DFT results

At the rVV10 level, the (110) surface of TaNbRu2 (space group P4/mmm) (4.3 Å film) (remark: doubtful: it includes the strain energy of another functional's geometry) shows a surface energy of 2.5 J/m².
According to DFT (r2SCAN), HfPtSi2 (space group Pmn21) has a density of states within about 0.2 eV of the Fermi level of 0.269 states/eV per atom.
At the DFT (r2SCAN) level, InAl4P3As2 (space group #8) shows a lattice constant a of 6.904 Å, a lattice constant b of 3.986 Å and a lattice constant c of 16.45 Å.
According to PBE+D3(BJ), the (001) Cd2P3I surface (space group #15) (d_slab = 11.1 Å) has an ionization potential of 4.9 eV.
At the DFT (r2SCAN) level, hafnium oxide (space group #61) shows a volume of 11 Å³ per atom. In the lab, HfO2 (Pbca) shows a volume of 11.04 Å³/atom (diffraction).
At the PBE+D3 level, a two-dimensional structure of lanthanum tritelluride (space group #63) (1 layer thick) (remark: doubtful: it includes the strain energy of another functional's geometry) shows a formation energy of -1.0 eV per atom.
At the DFT-LDA level, Mg2SnSiN4 (space group I-4) shows a mean electron effective mass of 0.28 electron masses.
At the rev-vdW-DF2 level, Sb_Ta in tantalum niobium nitride (Ta4Nb2N3) (space group #12) (doped with 25% antimony) shows a density of states within about 0.4 eV of the Fermi level of 0.351 states/eV per atom.
According to DFT (r2SCAN), ordered AlP0.2As0.8 (space group #82) has a computed band gap of 1.8 eV.
According to SevenNet-l3i5+D3(BJ) (machine-learned potential), cubic aluminum phosphide has a volume of 20 Å³ per atom.
According to DFT-LDA, the (110) facet of Ti2AgIn intermetallic (space group #99) (d_slab = 4.6 Å) has a mean distance to the nearest neighbour of 2.602 Å, a distance between the film's outermost nuclei of 3.307 Å and a shortest distance between two atoms of 2.472 Å.
At the DFT (r2SCAN) level, the (010) aluminum niobate surface (space group #60) (d_slab = 5.6 Å) shows an ionization potential of 7.8 eV.
According to DFT (PBEsol), D03 TaW3 has a computed band gap of 0.0 eV.
According to DFT (PBE), the (110) B2 PtAl surface (space group #221) (d_slab = 6.6 Å) has a mean distance to the nearest neighbour of 2.622 Å, a distance between the film's outermost nuclei of 4.472 Å and a shortest distance between two atoms of 2.564 Å.
According to MACE-MPA-0 (machine-learned potential), Zr2GeSiO8 (space group #82) has a formation energy of -2.9 eV per atom.
According to DFT (PBEsol), the (100) facet of iron nickel phosphide (Fe3NiP2) (space group #31) (d_slab = 7.0 Å) has a density of states within about 0.2 eV of the Fermi level of 0.855 states/eV per atom, a spin polarisation near the Fermi level of -36.27 % and a largest spin moment on one atom of 2.341 μB.